1. MnF2 (I4/mmm, #139): CHGNet 0.3.0 (machine-learned potential) V/N 12.1 Å³ per atom [measured: MnF2 (P42/mnm): volume 13.10 Å³/atom (diffraction)]
2. Mn2Rh3Sb (P-3m1), -3% biaxial strain in the (0001) plane: PET-OMat-S (machine-learned potential) V/N 14.7 Å³ per atom
3. YbPt2 (Fd-3m): r2SCAN V/N 18.1 Å³ per atom [measured: volume 17.90 Å³/atom (diffraction)]
4. FeNi (R-3m, #166): rMS-RPBEl V/N 11.1 Å³ per atom [measured: FeNi (P4/mmm): volume 11.49 Å³/atom (diffraction)]
5. Y2MnAl4Ge2 (I4/mmm, #139): optPBE-vdW V/N 19.2 Å³ per atom
6. Ta3Nb4Co6 (R-3m, #166), +1.5% (0001) biaxial strain: PBEsol V/N 14.1 Å³ per atom
7. Ni3Sb4 (C2/m): N12 V/N 17.8 Å³ per atom
8. Sc4BiTe3 (Pmmm, #47): PBEsol V/N 24.9 Å³ per atom
9. Ti5Pt4Au (P4/mmm): EAM (force field) V/N 16.5 Å³ per atom
10. Ni3Pt4Cu (P4/mmm, #123): r2SCAN (remark: doubtful) V/N 13.2 Å³ per atom
11. C2HCl5 (Pnma, #62), under 2 GPa pressure: r²SCAN+D4 V/N 18.7 Å³ per atom
12. CuIn2Bi (R3m, #160), under 3 GPa pressure: WC V/N 23.3 Å³ per atom
13. Ba3CdO4 (Amm2, #38): PBEsol V/N 19.6 Å³ per atom
14. UPt2P2 (P4/nmm, #129): PBEsol V/N 16.8 Å³ per atom
15. TaMnNi6 (P4/mmm, #123): r2SCAN V/N 11.6 Å³ per atom
16. ordered Mg0.25Hg0.5Zn0.25Te (Pmm2, #25), -2% [001] uniaxial strain: optB88-vdW V/N 34.2 Å³ per atom
17. ZrCo5 (P6/mmm): HSE06 (remark: doubtful) V/N 13.5 Å³ per atom
18. gamma′-Ni3Al (Pm-3m), +0.8% uniaxial strain along [111]: EAM (force field) V/N 11.1 Å³ per atom
19. NiWO4 (P2/c, #13), under 4 GPa pressure: PET-OMat-S (machine-learned potential) V/N 10.9 Å³ per atom [measured: NiWO4 (P2/c) at ambient pressure: volume 10.65 Å³/atom (diffraction)]
20. IrPt2PdSi4 (Pm, #6), +2% (010) biaxial strain: PET-OMAD-S (machine-learned potential) V/N 14.7 Å³ per atom
21. NiRu3Co2 (Amm2, #38): PBEsol V/N 11.9 Å³ per atom
22. CoAu4Cu3 (P3m1, #156): EAM (force field) V/N 14.6 Å³ per atom
23. CuGeNS (R3m, #160): LDA V/N 18.9 Å³ per atom
24. Y6C2N (C2/m, #12), -1.5% (010) biaxial strain: SevenNet-l3i5 (machine-learned potential) V/N 22.0 Å³ per atom
25. Ba2GaNbO6 (P4/mmm, #123), -1.6% [100] uniaxial strain: HSE06 V/N 13.1 Å³ per atom
26. ordered GaAs0.4Sb0.6 (R-3m, #166): r2SCAN V/N 21.7 Å³ per atom
27. BaGdO6I (P312): PBEsol V/N 16.8 Å³ per atom
28. SbRhF6 (R-3, #148): MS-PBEl V/N 16.4 Å³ per atom
29. C4H9NO2Te (P-1): r²SCAN+D3(BJ) V/N 9.7 Å³ per atom
30. GdY3Cu2O8 (Amm2), -1% uniaxial strain along [010]: CHGNet 0.3.0 (machine-learned potential) V/N 12.7 Å³ per atom
31. CaCdOS (P63mc, #186), +1.5% [0001] uniaxial strain: LDA V/N 18.6 Å³ per atom
32. Sc3Cd2In (P4/mmm, #123), -1.2% (100) biaxial strain: PET-OMat-S (machine-learned potential) V/N 22.3 Å³ per atom